According to DFT (PBEsol), cubic InKMgSr in F-43m has a frequency of the lowest Γ-point optical mode (negative values denote imaginary frequencies) of 53.30 cm⁻¹. According to PET-OMAD-S (machine-learned potential), Si2GeSn in Cm (-1% uniaxial strain along [010]) has a frequency of the lowest Γ-point optical mode (negative values denote imaginary frequencies) of 36.95 cm⁻¹. At the DFT (r2SCAN) level, A15 V3Si in Pm-3n (+1.6% uniaxial strain along [111]) (remark: doubtful) shows a frequency of the lowest Γ-point optical mode (negative values denote imaginary frequencies) of 120.6 cm⁻¹. At the DFT (r2SCAN) level, rhombohedral CaLa2O6Si in R-3 shows a frequency of the lowest Γ-point optical mode (negative values denote imaginary frequencies) of 85.14 cm⁻¹, an average ε∞ of 4.341, a n∞ (orientational average) of 2.084 and an optical anisotropy Δn (ne − no) of -0.055. At the DFT (r2SCAN) level, rhombohedral Ba2CaO3S3Zn3 in R3 ((0001) in-plane biaxial strain of -4.5%) shows a frequency of the lowest Γ-point optical mode (negative values denote imaginary frequencies) of 58.95 cm⁻¹, an average ε∞ of 4.629, a n∞ (orientational average) of 2.151 and an optical anisotropy Δn (ne − no) of -0.154. According to DFT (PBEsol), tetragonal NiSiY in P4/nmm has a frequency of the lowest Γ-point optical mode (negative values denote imaginary frequencies) of 114.8 cm⁻¹, a ρab (phonon-limited, 300 K) of 60.10 μΩ cm, a c-axis electron-phonon resistivity at 300 K of 83.03 μΩ cm, an EPC constant λ of 0.649 and an electron mean free path at 300 K of 2.471 nm. At the DFT (PBEsol) level, monoclinic Cu2GeHgS2Te2 in C2 shows a frequency of the lowest Γ-point optical mode (negative values denote imaginary frequencies) of 39.54 cm⁻¹. At the MACE-MPA-0 (machine-learned potential) level, tetragonal Al8CoTi2 in P4/mmm shows a frequency of the lowest Γ-point optical mode (negative values denote imaginary frequencies) of 129.1 cm⁻¹. At the DFT (r2SCAN) level, PbGeSi2O8 in Immm shows a frequency of the lowest Γ-point optical mode (negative values denote imaginary frequencies) of 87.04 cm⁻¹. According to DFT (r2SCAN), orthorhombic Al3AsInP3 in Pmm2 (+1.5% (001) biaxial strain, out-of-plane dimension fixed) has a frequency of the lowest Γ-point optical mode (negative values denote imaginary frequencies) of 76.97 cm⁻¹, an average ε∞ of 8.146 and a n∞ (orientational average) of 2.854. At the DFT (PBEsol) level, Ti2CuPd5 in I4/mmm (-3.6% biaxial strain in the (001) plane) shows a frequency of the lowest Γ-point optical mode (negative values denote imaginary frequencies) of 82.00 cm⁻¹. According to DFT (PBEsol), tetragonal PbSe2 in I4/mcm ((001) in-plane biaxial strain of +0.75%) has a frequency of the lowest Γ-point optical mode (negative values denote imaginary frequencies) of -46.85 cm⁻¹. At the DFT (r2SCAN) level, L12 MnNi3 in Pm-3m (-2% uniaxial deformation along [110]) shows a frequency of the lowest Γ-point optical mode (negative values denote imaginary frequencies) of 214.9 cm⁻¹. At the DFT (PBEsol) level, rhombohedral Ni3PtS6 in R3 shows a frequency of the lowest Γ-point optical mode (negative values denote imaginary frequencies) of 131.9 cm⁻¹. At the DFT (r2SCAN) level, tetragonal MgSe3Zn2 in P-4m2 shows a frequency of the lowest Γ-point optical mode (negative values denote imaginary frequencies) of 44.24 cm⁻¹, a directionally averaged lattice thermal conductivity κL at 300 K of 12.56 W m⁻¹ K⁻¹, a lattice contribution to the thermal conductivity normal to the c axis at 300 K of 14.10 W m⁻¹ K⁻¹, a κph ∥ c at 300 K of 9.472 W m⁻¹ K⁻¹ and a mean κ_lat of the monoisotopic crystal at T = 300 K of 13.24 W m⁻¹ K⁻¹. Measurements on MgSe3Zn2 (alloy, P63mc) find a thermal conductivity of 2.287 W/(m K) (295 K, photopyroelectric calorimetry). At the DFT (PBEsol) level, orthorhombic PdSbSe in Pmn2_1 shows a frequency of the lowest Γ-point optical mode (negative values denote imaginary frequencies) of 71.29 cm⁻¹, an EPC constant λ of 0.446 and an electron mean free path at 300 K of 6.208 nm.